DFT results

Au1 Cu1 Er2 (space group Fm-3m, #225) was studied in r²SCAN, where its calculated band gap equals 0.00 eV.
Within PET-OMat-S (machine-learned potential), Al2 As1 In1 P2 (space group I-4m2, #119) is found to have a lowest optical phonon at the zone centre (negative if imaginary) of 79.06 cm⁻¹, a mean lattice thermal conductivity at 300 K of 26.81 W/(m K), a lattice thermal conductivity across the c axis at 300 K of 31.55 W/(m K) and a mean lattice thermal conductivity at 300 K with a single isotope of each element of 26.88 W/(m K).
Within OFR2, Ga2NP (space group P3m1) is found to have a calculated band gap of 0.00 eV.
Ga1 Sc3 Zn2 (space group P4/mmm, #123) was studied in SevenNet-0 (machine-learned potential), where its lowest optical phonon at the zone centre (negative if imaginary) equals 73.19 cm⁻¹.
Within r2SCAN+D3(BJ), Cd3 Cl2 Te2 (space group I2_13, #199) is found to have an energy of formation of -0.83 eV per atom.
B2 Mn3 Pd1 (space group Fmm2, #42) was studied in r²SCAN, where its energy of formation equals -0.15 eV per atom.
Within HSE06, Ba1 Br1 H1 O1 (space group P6_3mc, #186) is found to have a calculated band gap of 5.81 eV.
In3Ga2Al2As7 (space group I-4m2) was studied in PET-OMAD-S (machine-learned potential), where its lowest optical phonon at the zone centre (negative if imaginary) equals 37.28 cm⁻¹.
Experiment gives In0.5Al0.5N (alloy, wurtzite, P63mc) an optical gap of 2.56 eV (film, sputtered on sapphire, degenerate n-type 10^20-10^21 cm-3, Burstein-Moss shifted). Within MN15, ordered In0.5Al0.5N (space group P3m1, #156) (external pressure of 2 GPa) is found to have a calculated smallest direct gap of 3.768 eV.
In experiments on unstrained BaSi2 (Pnma), the volume is 29.03 Å³/atom (diffraction). Within SG4, orthorhombic BaSi2 (space group Pnma) (-1.6% biaxial strain in the (010) plane) is found to have a volume of 26.8 Å³ per atom.
SnGe4Si (space group Imm2) (at 3 GPa) was studied in MACE-MPA-0 (machine-learned potential), where its lowest optical phonon at the zone centre (negative if imaginary) equals 68.72 cm⁻¹.
Within HSE06, ordered Cd0.4Mg0.6S0.4Te0.6 (space group R3m, #160) is found to have a lowest optical phonon at the zone centre (negative if imaginary) of 24.73 cm⁻¹.
K1 O4 Ta1 Tl2 (space group Cm, #8) ((001) plane strained biaxially by -1%) was studied in r²SCAN, where its calculated band gap equals 3.33 eV.
Within LDA, LiTeF6 (space group Fm-3m) is found to have a density of states within about 0.2 eV of the Fermi level of 0.411 states/eV per atom.
Cu1 Ir1 Mg4 Sn2 (space group P-6m2, #187) was studied in optB88-vdW, where its calculated band gap equals 0.00 eV.
Cl1 I1 Sr1 (space group Pnma, #62) was studied in HSE06, where its calculated band gap equals 4.80 eV.